Computed values

When BiHo2Tl3Te6 [#12] is calculated with r2SCAN+rVV10 (remark: 4f levels left out), the calculated band gap E_g is 0.58 eV. When K2Na(CO3)(HCO3)·2H2O [#62] is calculated with hybrid DFT (HSE06), the calculated band gap E_g is 6.34 eV. We ran GW (G₀W₀@r2SCAN) on BaSi7P10 [#1] and found that its calculated band gap E_g is 1.51 eV. We ran hybrid DFT (HSE06) on Ni2CoSe4 [Cm] and found that its calculated band gap E_g is 0.00 eV. We ran hybrid DFT (HSE06) on BaZnGeSe4 [Ama2] and found that its calculated band gap E_g is 2.43 eV. In experiments on it, the band gap is 2.46 eV (powder). When Al2Au4Y3 [#12] is calculated with DFT (r2SCAN), the calculated band gap E_g is 0.00 eV. When ordered Ba0.5Sr0.5F2 [#123] is calculated with hybrid DFT (HSE06), the calculated band gap E_g is 8.53 eV. When Yb3Cu3Te4O12Cl6 [#13] is calculated with hybrid DFT (HSE06), the calculated band gap E_g is 1.85 eV. When Cs2C2 (caesium acetylide) [#189] is calculated with hybrid DFT (HSE06), the calculated band gap E_g is 4.11 eV. When PuCu2P2 [P-3m1] is calculated with hybrid DFT (HSE06), the calculated band gap E_g is 0.00 eV. When Rb2CuFeCl6 [Fm-3m] is calculated with hybrid DFT (HSE06), the calculated band gap E_g is 1.51 eV. When AuKBr2 [#166] is calculated with hybrid DFT (HSE06), the calculated band gap E_g is 4.42 eV.